Computed values

Within r2SCAN, the magnesium scandium tantalum oxide MgScTaO5 (Amm2, No. 38) is found to have a calculated largest energy gap near the Fermi level of 4.251 eV and a calculated ε(lowest unoccupied) − ε(highest occupied) of 4.251 eV.
Within PBEsol, neutral V_O (next to 1 Cd, 1 Mg and 2 Sn) in magnesium cadmium tin oxide Mg3CdSn2O8 (Imm2, No. 44) (28-atom cell) is found to have a calculated largest energy gap near the Fermi level of 1.264 eV and a calculated ε(lowest unoccupied) − ε(highest occupied) of 1.264 eV.
Experiment gives undoped MgGeO3 (Pbca) an optical gap of 5.68 eV (polycrystal, 295 K, diffuse reflectance). Pb substituting for Ge in post-perovskite MgGeO3 (Cmcm) (1 in 6) was studied in M05, where its calculated largest energy gap near the Fermi level equals 4.899 eV and its calculated ε(lowest unoccupied) − ε(highest occupied) equals 4.899 eV.
Within LDA, a neutral Cd vacancy (site 5 of 6) in MgCd6Se6Te (R3m) (42-atom cell) is found to have a calculated largest energy gap near the Fermi level of 0.331 eV and a calculated ε(lowest unoccupied) − ε(highest occupied) of 0.000 eV.
Within r2SCAN, a neutral O vacancy (site 1 of 4) in Al2TaNbO8 (C2) (24-atom cell) is found to have a calculated largest energy gap near the Fermi level of 2.018 eV and a calculated ε(lowest unoccupied) − ε(highest occupied) of 1.232 eV.
Nb_Bi in rhombohedral perovskite AlBiO3 (1 in 8) was studied in HSE06, where its calculated largest energy gap near the Fermi level equals 2.422 eV, its calculated ε(lowest unoccupied) − ε(highest occupied) equals 1.523 eV, its total spin moment per cell equals 2 μB and its max. atomic spin moment ms equals 1.511 μB.
Within r2SCAN, Zn_Al (site 2 of 3) in indium gallium aluminum arsenide In2GaAl3As6 (P1, No. 1) (1 in 12) is found to have a calculated largest energy gap near the Fermi level of 1.159 eV and a calculated ε(lowest unoccupied) − ε(highest occupied) of 0.000 eV.
Within TASK, ZrSr2GeO6 (Fm-3m, No. 225) is found to have a calculated largest energy gap near the Fermi level of 5.499 eV and a calculated ε(lowest unoccupied) − ε(highest occupied) of 5.499 eV.
Within r2SCAN, the radium cadmium phosphide RaCd2P2 (P-3m1, No. 164) is found to have a calculated largest energy gap near the Fermi level of 0.948 eV and a calculated ε(lowest unoccupied) − ε(highest occupied) of 0.948 eV.
Within HSE06, Ga2In2P3As (Cm, No. 8) is found to have a calculated largest energy gap near the Fermi level of 1.309 eV and a calculated ε(lowest unoccupied) − ε(highest occupied) of 1.309 eV.
Within HSE06, a neutral Cl interstitial in CsCaMnCl6 (C2) (27-atom cell) (remark: doubtful) is found to have a calculated largest energy gap near the Fermi level of 1.420 eV.
Within r²SCANh, neutral V_La in NiLa2GeO6 (C2/m, No. 12) (30-atom cell) (remark: not the ground state) is found to have a calculated largest energy gap near the Fermi level of 0.589 eV, a calculated ε(lowest unoccupied) − ε(highest occupied) of 0.589 eV, a total spin moment per cell of 3 μB and a max. atomic spin moment ms of 1.120 μB.
Within HSE06, Ge_Si (site 5 of 5) in SnSi5N8 (Pm, No. 6) (1 in 10) is found to have a calculated largest energy gap near the Fermi level of 4.425 eV and a calculated ε(lowest unoccupied) − ε(highest occupied) of 4.425 eV.
As measured, Te2Br (phase not stated) has an optical gap of 0.6 eV (powder, diffuse reflectance). ditellurium bromide (Pnma, No. 62) was studied in DD-r²SCANH, where its calculated largest energy gap near the Fermi level equals 0.833 eV and its calculated ε(lowest unoccupied) − ε(highest occupied) equals 0.833 eV.
Neutral Ge_Si (site 1 of 4) in Ge2Si (Cm, No. 8) (72-atom cell) was studied in HSE06, where its calculated largest energy gap near the Fermi level equals 0.797 eV and its calculated ε(lowest unoccupied) − ε(highest occupied) equals 0.797 eV.
In experiments on undoped BaAl2S4 (cubic, Pa-3), the band gap is 4.1 eV. Within HSE06, neutral Al_i in barium thioaluminate (P4/nbm, No. 125) (28-atom cell) is found to have a calculated largest energy gap near the Fermi level of 2.015 eV, a calculated ε(lowest unoccupied) − ε(highest occupied) of 1.117 eV and a total spin moment per cell of 1 μB.